Calculations on Na4MgZn3As4 (space group I-42m) with PET-OMAD-S (machine-learned potential) yield a volume of 20.6 Å³ per atom. Calculations on rocksalt TiN with LDA yield a volume of 9.1 Å³ per atom. Experimentally, TiN (Fm-3m) has a volume of 9.49 Å³/atom (diffraction). Calculations on zinc-blende AlAs (space group F-43m) (-1.6% biaxial strain in the (110) plane) with PBE+D4 yield a volume of 22.3 Å³ per atom. When unstrained AlAs (F-43m) is measured, the volume is 22.67 Å³/atom (diffraction). Calculations on rhombohedral MoWN (space group R3m) with SevenNet-l3i5 (machine-learned potential) yield a volume of 12.2 Å³ per atom. Calculations on trigonal AuPdSiSb (space group P3m1) with GGA-PBE yield a volume of 20.1 Å³ per atom. Calculations on TiTaCu2 (space group Pmmm) with GGA-PBE yield a volume of 14.7 Å³ per atom. Calculations on zinc-blende AlP (space group F-43m) with GGA-PBEsol yield a volume of 20.4 Å³ per atom. With GGA-PBE, we obtain for hcp Mg (space group P63/mmc) a volume of 23.6 Å³ per atom. As measured, it has a volume of 23.79 Å³/atom (diffraction).